First-principles data

Sn₈AuPd (C222), +2% biaxial strain in the (001) plane, other dimensions held
functional: GGA-PBE
direction-averaged in-plane stress σ_ip (positive for tension): 2.024 GPa

WTa (P2/m)
functional: r²SCAN
smallest first-neighbour distance of tantalum: 2.741 Å
maximum first-shell Ta–neighbour separation r_max: 3.332 Å

Ga₃SbS₄ (I4/mmm), -4.5% biaxial strain in the (001) plane, other dimensions held
functional: r²SCAN
remark: doubtful
N(E) within ~0.2 eV of E_F: 0.386 states/eV per atom

AlGaInP₃ (P3m1)
functional: DFT-LDA
speed of sound (shear waves, polycrystal): 3.356 km s⁻¹
Debye temperature from elastic constants: 400.0 K

TiCu (R-3m)
functional: GGA-PBEsol
remark: doubtful: it includes the strain energy of another functional's geometry
enthalpy of formation: 0.11 eV/atom
measured: TiCu (P4/nmm): formation enthalpy = -19.2 kJ/mol (powder, high-temperature calorimetry)

Al₂YLaO₆ (R32)
functional: vdW-DF-cx
enthalpy of formation: -3.66 eV/atom

TiSnN₂ (R3̄m), at 15 GPa
functional: WC
remark: doubtful
N(E) within ~0.2 eV of E_F: 0.171 states/eV per atom

ZnLiC₁₂ (P6/mmm)
functional: PET-MAD-S 1.6 (machine-learned potential)
remark: without LO-TO splitting
highest optical phonon frequency at Γ: 1223 cm^-1

AlGa₇P₂As₆ (R3), +1.2% biaxial strain in the (0001) plane
functional: GFN1-xTB (tight binding)
average volume per atom: 21.8 Å³/atom

VHfO₄ (Pc), +2% biaxial strain in the (001) plane, other dimensions held
functional: GGA-PBEsol
N(E) within ~0.4 eV of E_F: 0.364 states/eV per atom
spin polarization near the Fermi level: 98.19 %
maximum site-projected spin moment: 0.778 μ_B
strain energy: 11.84 meV/atom
direction-averaged in-plane stress σ_ip (positive for tension): 9.177 GPa

HfCdSi₂O₇ (C2), -1.6% biaxial strain in the (100) plane
functional: GGA-PBEsol
average volume per atom: 12.0 Å³/atom

ordered Ge₀.₂₅Si₀.₇₅O₂ (C2/m), +0.5% biaxial strain in the (001) plane
functional: rigid-ion Morse (force field)
strain energy: 0.784 meV/atom
direction-averaged in-plane stress σ_ip (positive for tension): 2.923 GPa